First-principles data

NaFeO2 (Pna21)
functional: HSE06
formation energy: -1.8 eV atom⁻¹
experiment: formation enthalpy = -698.3 kJ/mol (orthorhombic, 298 K)

Ni3O6Te (R3), on the r2SCAN+U structure
functional: LC-ωPBE
theoretical Eg (direct): 8.84 eV
experiment: optical gap = 2.6 eV (roughly, the onset of strong interband transitions, at 4.2 and 300 K, from optical transmittance, on a single crystal)

argyrodite-type Ag7AsS6
functional: LDA
a: 10.207 Å
experiment: a = 10.475 Å (diffraction)

rocksalt BrLi
functional: PBE
a: 5.510 Å
experiment: a = 5.501 Å (diffraction)

wurtzite BeO (P63mc)
functional: revTPSS
elastic modulus C33: 472 GPa
elastic modulus C44: 136 GPa
elastic modulus C66: 158 GPa
experiment: C33 = 494 GPa (bromellite, 298 K), C44 = 153 GPa (bromellite), C66 = 167 GPa (hexagonal)

ScF3 (Pm-3m)
functional: rVV10
elastic modulus C33: 242 GPa
elastic modulus C44: 18.1 GPa
elastic modulus C66: 18.1 GPa

rocksalt SmTe, 4f electrons in the valence
functional: PBE
spin moment per Sm atom: 5.77 μB

PdPb2 (I4/mcm)
functional: HSE06, corrected for spin-orbit coupling
formation energy: -0.3 eV atom⁻¹

cubic SrF2 (Fm-3m)
functional: BEEF-vdW
zone-center TO phonon frequency: 187 1/cm
experiment: zone-centre TO phonon = 225 cm⁻¹ (fluorite, 80 K)

rutile F2Mg (P42/mnm), on the r2SCAN structure
functional: evGW0
theoretical Eg (direct): 13.12 eV
experiment: band gap = 12.4 eV (reflectance)

Ni3B (Pnma)
functional: LDA
formation energy: -0.3 eV atom⁻¹
experiment: formation enthalpy = -88.9 kJ/mol (orthorhombic, 298 K)

TlPbI3 (Cmcm)
functional: PBEsol
unit-cell parameter b: 14.868 Å
lattice constant c: 11.673 Å
experiment: a = 4.625, b = 14.885, c = 11.857 Å (diffraction, on the paper's own axes)

cubanite (CuFe2S3) (Pnma)
functional: r²SCAN
spin moment per Fe atom: 3.25 μB
experiment: ordered moment = 3.2 μB (for Fe, roughly)

3R-CuLaO2
functional: vdW-DF-cx
theoretical Eg (direct): 2.49 eV

Ti2AlN (P63/mmc)
functional: rev-vdW-DF2
isotropic shear modulus: 121 GPa
isotropic Young's modulus: 289 GPa
Poisson's ratio of a randomly oriented polycrystal: 0.199
elastic modulus C11: 317 GPa
elastic modulus C12: 70.1 GPa
elastic modulus C13: 93.6 GPa
experiment: shear modulus = 120 GPa (speed of sound), Young's modulus = 277 GPa (211 MAX phase), Poisson's ratio = 0.18 (MAX phase, hexagonal)

FeGe2 (I4/mcm)
functional: r²SCANh
formation energy: 0.1 eV atom⁻¹

bismuthinite (Bi2S3) (Pnma)
functional: PBE0
incompressibility: 24 GPa
experiment: bulk modulus = 38.9 GPa (powder, pressure-volume equation of state)

EuGeLi2S4 (I-42m)
functional: HSE06+D3
spin moment per Eu atom: 6.90 μB

Ag4O7V2 (Pbca)
functional: revPBE
remark: it relaxed far from the starting structure
a: 12.070 Å
unit-cell parameter b: 16.905 Å
lattice constant c: 20.203 Å

pseudobrookite MgO5Ti2
functional: PBE+D3
isotropic shear modulus: 72.6 GPa
isotropic Young's modulus: 190 GPa
Poisson's ratio of a randomly oriented polycrystal: 0.311
elastic modulus C11: 315 GPa
elastic modulus C12: 153 GPa
elastic modulus C13: 106 GPa
experiment: Young's modulus = 250 GPa (298 K)

beta-AuTi3 (Pm-3n)
functional: PBE
formation energy: -0.4 eV atom⁻¹

calcite-type BFeO3 (R-3c), on the r2SCAN+U structure
functional: G0W0 from r²SCAN
theoretical Eg (direct): 3.27 eV

orthorhombic K3S4Sb
functional: vdW-DF2
theoretical energy gap: 1.7 eV

Mn2Mo3O8 (P63mc)
functional: B3LYP
spin moment per Mn atom: 4.19 μB
spin moment per Mo atom: 0.00 μB
experiment: ordered moment = 4.2 μB (for Mn, with the two Mn sites' moments constrained to be equal, at 2 K, by neutron diffraction, on a powder)